Calculated properties

r2SCAN predicts that Au7Sc22Sm4 [R-3] has a volume per atom of 23.4 Å³ per atom.

r2SCAN predicts that Ga3Ir2La [P6/mmm] has an E_f of -0.63 eV atom⁻¹.

r²SCAN+U predicts that CrO4Os [Pnc2] has an E_f of -1.70 eV atom⁻¹.

r2SCAN predicts that La5Si3 [I4/mcm] has an E_f of -0.67 eV atom⁻¹.

r²SCAN+U predicts that barium ferroniobate (Ba2FeNbO6) [Fm-3m] has a maximum local magnetic moment of 4.04 μB, a magnetization of 0.00 T and an energy by which FM order is favored over the best competing order of -24 meV per magnetic atom.

HSE06 predicts that BaZrSe3 [R-3] has a calculated E_g^dir of 2.65 eV.

r²SCAN+rVV10 gives F3MnO [P4_2/mnm] an E_f of -2.02 eV atom⁻¹.

In experiments on ZnBr2 (I41/acd), the formation enthalpy is -328 kJ/mol (298 K). r²SCAN+rVV10 predicts that zinc(II) bromide (ZnBr2) [P6_3mc] has an E_f of -0.97 eV atom⁻¹.

PBEsol+DMFT at 600 K with a fixed double counting gives CoNi5 [P-62m] (double counting: fixed, kelvin: 600) a spectral weight on magnetic ions normalised to the total at the poorer edge of the DMFT energy gap, assigned 0 if there is no gap or a broad band sets it of 0.0 %.

PBE gives Nb2PdRuSn2 [I-42d] a calculated energy band gap of 0.60 eV.

Measurements on N2SiSr (P21/c) find an optical gap of 4.2 eV (roughly, at an unstated temperature). HSE06 gives N2SiSr [I-42d] a calculated energy band gap of 4.66 eV.

PBE predicts that Ce2CoIn8 [P4/mmm] has a density of 7.80 g cm⁻³, a formation energy with respect to competing phases of 0 meV per atom, a cohesive energy per atom of 3.25 eV atom⁻¹ and a DOS(E_F) of 1.22 per eV per atom.

r²SCAN+rVV10 gives zirconium nitride iodide (ZrNI) [Amm2] a volume per atom of 23.1 Å³ per atom.

In the lab, CrInO3 (Pnma) shows an ordered moment of 2.5 μB (for Cr, at 1.5 K, by neutron diffraction, on a polycrystal). PBEsol gives CrInO3 [R3c] a maximum local magnetic moment of 2.32 μB, a magnetization of 0.00 T and an energy by which FM order is favored over the best competing order of -5 meV per magnetic atom.

r²SCAN+rVV10 predicts that BBiK2S4 [P2_1/m] has an E_f of -0.95 eV atom⁻¹.

r²SCAN+rVV10 predicts that CoCl2 [Fd-3m] has a splitting between majority- and minority-spin CBMs of 0.00 eV.